First-principles data

Calculations on TaWSiGe3 (C2, monoclinic) with r²SCAN yield a heat of formation of 0.01 eV/atom.

With GGA-PBEsol, we obtain for Sn7C6Si (R3m, rhombohedral) a heat of formation of 0.91 eV/atom.

Calculations on NbSrS3 (Pm-3m, cubic) with GGA-PBEsol yield a heat of formation of -1.40 eV/atom.

With GGA-PBEsol, we obtain for HgCd3S3Se (P4/mmm, tetragonal) a heat of formation of -0.39 eV/atom.

With r²SCAN, we obtain for FeAs3O7 (C2221, orthorhombic) (remark: not the ground state; doubtful: it relaxed to a cell whose proportions differ from the given one's by over 8%) a heat of formation of -1.08 eV/atom.

Calculations on Co2PtNiSi2 (P-4m2) with HSE yield a heat of formation of -0.29 eV/atom.

With GGA-PBEsol, we obtain for Ga8NiCuRh6 (I4/mmm, tetragonal) a heat of formation of -0.58 eV/atom.

With r²SCAN, we obtain for cesium nickel fluoride (CsNiF3) (Pm-3m, cubic) (remark: not the ground state) a heat of formation of -2.52 eV/atom.

With HSE, we obtain for Hg3PbS2Se2 (Pmm2, orthorhombic) (atomic ordering with Amm2 symmetry) a heat of formation of -0.26 eV/atom.

Calculations on barium orthogermanate (Ba2GeO4) (P21/c, monoclinic) with SCAN (remark: doubtful: it includes the strain energy of another functional's geometry) yield a heat of formation of -2.76 eV/atom.

Calculations on SnAu2Mn (Fm-3m, cubic) with MS2 (remark: doubtful: it includes the strain energy of another functional's geometry) yield a heat of formation of -0.12 eV/atom.

Calculations on Al3Ga4SbAs6 (R3m, rhombohedral) with SCAN (remark: doubtful: it includes the strain energy of another functional's geometry) yield a heat of formation of -0.40 eV/atom.

Calculations on columbite-type calcium metaniobate with GGA-PBEsol yield a heat of formation of -2.98 eV/atom. When CaNb2O6 (Pbcn) is measured, the formation enthalpy is -2664 kJ/mol (powder, 298.15 K).

With GGA-PBEsol, we obtain for Al8GaInAs4Sb6 (Pm, monoclinic) a heat of formation of -0.18 eV/atom.

With SOGGA11, we obtain for Mn4Pt5 (I4/mmm) (remark: doubtful: it includes the strain energy of another functional's geometry) a heat of formation of -0.31 eV/atom.

Calculations on Sn2Hf3 (P4/mbm, tetragonal) with HSE yield a heat of formation of -0.39 eV/atom.